1. BiSbI6, 2D sheet: r2SCAN meta-GGA (remark: without LO-TO splitting) highest phonon wavenumber at q = 0 (without LO–TO splitting) 164 cm-1
2. Ti2N2O in Cmc21, orthorhombic: MACE-MPA-0 (machine-learned potential) (remark: without LO-TO splitting) highest phonon wavenumber at q = 0 (without LO–TO splitting) 744 cm-1
3. NiRhCo2 in R-3m, rhombohedral: MACE-MPA-0 (machine-learned potential) VRH shear modulus G 106.8 GPa, polycrystalline Young's modulus (Hill) 272.8 GPa, elastic modulus C11 386.5 GPa, elastic modulus C12 142.8 GPa, elastic modulus C13 108.3 GPa, elastic modulus C33 351.3 GPa
4. rutile GeO2, uniaxial strain ε = -2% along [100]: HSE06+D3(BJ) computed E_gap 3.63 eV; vs experiment: unstrained GeO2 (rutile, P42/mnm): band gap 4.6 eV
5. Fe2O3 in R-3c, rhombohedral, (0001) biaxial strain, ε = -3%: DFT (PBEsol) electronic density of states near the Fermi level (within about 0.2 eV) 0.770 states/eV per atom, near-EF spin polarization -96.92 %, highest spin moment of any atom 0.933 Bohr magnetons, strain energy Es 16.91 meV atom⁻¹, average in-plane stress (σxx + σyy)/2 (tensile > 0) -10.14 GPa; vs experiment: unstrained Fe2O3 (α, corundum, R-3c): ordered moment 5 μB (for Fe, approximate, neutron diffraction)
6. Ga4TeSe3 in P-3m1, P-3m1 order with 17% unlike pairs: DFT-LDA CBM effective mass 0.08 m_e
7. Sn3Ge2Pb in P3m1, trigonal: DFT (PBE) electronic density of states near the Fermi level (within about 0.2 eV) 0.200 states/eV per atom
8. LaAgO2 in R-3m, rhombohedral: optB88-vdW volume 19.9 Å³/atom
9. MnFeGaAs in P21, monoclinic, (010) biaxial strain, ε = +2.25%: DFT (PBEsol) computed E_gap 0.00 eV
10. PdMnSbBi in P3m1, trigonal, (0001) biaxial strain, ε = -1.5%: DFT (PBEsol) out-of-plane strain normal to (0001) 1.738 %
11. Nb3V3GaGe in R3, rhombohedral: DFT (PBEsol) electronic density of states near the Fermi level (within about 0.2 eV) 1.567 states/eV per atom
12. KLaTe2 in R-3m, rhombohedral: PBE0@PBE computed minimum direct energy gap 3.518 eV
13. wurtzite GaP, (11-20) biaxial strain, ε = +4.5%: HSE06@PBE computed E_gap 1.65 eV; vs experiment: GaP (P63mc): band gap 2.19 eV (nanostructure, film, 10 K, photoluminescence excitation)
14. 8H-ZnS, (10-10) biaxial strain, ε = -1.5%: DFT (PBE) CBM effective mass 0.17 m_e; vs experiment: unstrained ZnS (phase not stated): electron mass 0.28 m_e (300 K)
15. V2Mn3CoGa2 in R3m, rhombohedral: DFT (PBE) (remark: doubtful) electronic density of states near the Fermi level (within about 0.2 eV) 0.470 states/eV per atom, near-EF spin polarization -78.65 %, highest spin moment of any atom 1.234 Bohr magnetons
16. FePd3 in P4/mmm, tetragonal: DFT (PBEsol) (remark: not the ground state) volumetric mass density 11.21 g/cm³, average distance from each atom to its closest neighbor 2.632 Å, lattice parameter a 2.708 Å, lattice parameter c 7.582 Å, Pd-site bond length averaged over the 12 nearest neighbours 2.719 Å